{"formula": "600 °C-annealed MgTe with a ZnTe content of 17% and nitrogen doping of 10^15.6 cm⁻³ (growth conditions: 700 °C, anion share 0.7, 10^0 bar hydrogen)", "xc": "VASP (PBEsol)", "remark": "an upper limit", "log10 of the compensating charge concentration in cm⁻³": 12}
{"formula": "intermetallic Sm6Cu16Al7", "sg": "Cm", "xc": "r2SCAN", "enthalpy of formation [eV per atom]": -0.35}
{"formula": "actinium platinum silicide AcPt2Si2", "sg": "P4/nmm", "case": "(103) slab", "xc": "r2SCAN", "workfunction [eV]": 3.68}
{"formula": "cubic (3C) carbon 10 microns thick at a doping level of 1 x 10^16 cm^-3", "xc": "VASP (PBE)", "remark": "an upper limit", "base-10 logarithm of the tunnel current density at breakdown [A/cm²]": -20}
{"formula": "HfO2: monoclinic HfO2 with 2 Al added, and 2 Hf and 1 O removed, structure a64354", "xc": "Our DFT code (PBEsol)", "E − E_initial [eV]": -0.54}
{"formula": "(t-C4H9)2Si(CH3)(OCH3) at T = 350 °C", "xc": "B3LYP-D3(BJ)", "ETS(oxide) [eV]": 1.13, "reaction energy (oxide surface) [eV]": -0.45}
{"formula": "tetragonal WSi2", "case": "(110) slab", "xc": "PBE", "surface energy per unit area [J/m2]": 2.28}
{"formula": "C11H9O10", "sg": "R-3", "xc": "DD-r2SCANH", "DD-r2SCANH minimum direct gap minus fundamental gap [eV]": 0.00}
{"formula": "Th3Rh2B2C3", "sg": "I4/mmm", "xc": "r2SCAN", "enthalpy of formation [eV per atom]": -0.67}
{"formula": "NbN on nitride planes Al·Al·Al·Ga·Al·Al·Ga·Al·Al·Ga·Al on GaN at −0.5% strain, In in channel plane 4", "xc": "Our DFT code (PBE)", "remark": "planes in order from the GaN", "sheet carrier concentration [10¹²/cm²]": 15.7, "minimum buckling height of the nitride planes [Å]": 0.58, "depth of the two-dimensional electron gas [Å]": 8.02, "intersubband energy separation ΔE [eV]": 1.03}
{"formula": "Ba3Se4I2", "sg": "C2/c", "xc": "HSE06", "theoretical energy gap [eV]": 2.53}
{"formula": "α-ThNi2P2", "case": "(201) slab", "xc": "RPBE", "DFT-RPBE adsorption energy E_ads of H [eV]": -0.61, "CO adsorption energy using the revised PBE functional of Hammer, Hansen and Nørskov [eV]": -1.22, "E_ads(H) − E_ads(CO) (RPBE) [eV]": 0.61}
{"formula": "delafossite CuScO2", "sg": "R-3m", "measured": "optical gap 3.88 eV (3-layer polytype, powder, UV-vis absorption spectra)", "xc": "DD-RSH-CAM", "theoretical DD-RSH-CAM band gap [eV]": 4.66}
{"formula": "intermetallic Gd2CuAuPb2", "sg": "P3m1", "xc": "r2SCAN", "volume [Å^3/atom]": 24.0}
{"formula": "Li6Al2TiO8", "sg": "P-1", "xc": "r2SCAN", "volume [Å^3/atom]": 10.2}
{"formula": "KAc3P2Te2", "sg": "R-3m", "case": "(0001) surface", "xc": "HSE06, with the vacuum from r2SCAN+rVV10", "IP (HSE06) [eV]": 2.64, "electron affinity (EA) from the HSE06 hybrid functional [eV]": 1.54}
{"formula": "CsNO2", "sg": "P21/c", "measured": "CsNO2 (Pm-3m): formation enthalpy -85 kcal/mol (298 K)", "xc": "r2SCAN+rVV10", "enthalpy of formation [eV per atom]": -1.05}
{"formula": "L21 Au2ZrIn", "case": "(111) slab", "xc": "r2SCAN", "workfunction [eV]": 4.64}
{"formula": "lanthanum nickel thorium nitride LaNi2Th2N5", "sg": "Immm", "xc": "r2SCAN", "theoretical energy gap [eV]": 0.00}
{"formula": "calcium copper antimonide CaCuSb", "sg": "P6_3/mmc", "measured": "volume 23.29 Å³/atom (diffraction)", "xc": "PBE", "volume [Å^3/atom]": 23.7}
{"formula": "omega-WB2", "xc": "r2SCAN", "enthalpy of formation [eV per atom]": -0.33}
{"formula": "α-quartz SiO2 with 2 extra N and 1 extra O (configuration 059825)", "xc": "Our DFT code (PBEsol)", "E − E_initial [eV]": -1.36}
{"formula": "Si: silicon with 3 B added and 1 Si removed, in charge state −1, structure 49ca21", "xc": "r2SCAN", "E − E_initial [eV]": -1.02}
{"formula": "niobium nitride Nb4N5", "sg": "I4/m", "xc": "r2SCAN", "bulk modulus of elasticity [GPa]": 290, "shear modulus G [GPa]": 171, "tensile modulus [GPa]": 428}